tetragonal PbTiO3 [P4mm]
functional: PBE
energy of formation: -2.3 eV/atom
experiment: formation enthalpy = -1191 kJ/mol (single crystal, 298 K, Knudsen effusion mass spectrometry with DSC heat capacities)